DFT results

| Crystal | Space group | Case | Theory | Result | lab value |
|---|---|---|---|---|---|
| Fe2TeSe(11-20) | R-3m | 7.3 Å film | PET-OMat-S (machine-learned potential) | surface energy 0.12 J/m² | - |
| layered hexagonal AlN(11-20) | - | 13.2 Å film | RPBE | ionization potential 4.44 eV | AlN (P63mc): ionisation energy 9.5 eV (air-exposed epitaxial film, unchanged after sputter and anneal, synchrotron ARUPS) |
| Re3Co | - | (10-10)-oriented film, about 9 Å thick | DFT-PBE | density of states within about 0.2 eV of the Fermi level 0.882 states/eV per atom | - |
| HfTiGe2 | Amm2 | - | DFT (LDA) | density of states within about 0.2 eV of the Fermi level 0.440 states/eV per atom; mean Fermi velocity 3.895 10⁵ m/s | - |
| In4AlN2Sb3 | R3m | - | DFT-PBE | lattice constant a 4.130 Å; lattice constant c 53.32 Å; density 5.563 g/cm³; mean distance to the nearest neighbour 2.419 Å; shortest distance between two atoms 2.159 Å | - |
| Ge2SSe | P2_1/m | - | DFT (LDA) | calculated band gap 0.67 eV | Ge2SSe (alloy, Pnma): band gap 1.28 eV (optical absorption) |
| SnCuO2 | P4mm | 2D sheet, 3 layers | PBE+D3(BJ) | mean distance to the nearest neighbour 2.025 Å; height between the outermost atoms 10.20 Å; mean spacing of the layers 4.327 Å | - |
| scheelite-type NaReO4(001) | - | 5.8 Å film | optB88-vdW | electron affinity 4.56 eV | - |
| Ni2In3 | - | (0001)-oriented film, about 10 Å thick, with Ga for the outermost In | DFT-PBEsol | mean distance to the nearest neighbour 2.523 Å; height between the outermost atoms 8.445 Å; distance from a replaced site to the nearest atom of the rest of the film 2.416 Å | - |
| In3PAsSb | Imm2 | (010) surface, 10.9 Å film | DFT-HSE06 | calculated band gap 1.19 eV | - |
| ScGaY2N4 | Pm | - | HSEsol | calculated band gap 2.66 eV | - |
| ScNbSi2(010) | Pmn2_1 | 13.9 Å film | DFT-PBE | surface energy 1.79 J/m² | - |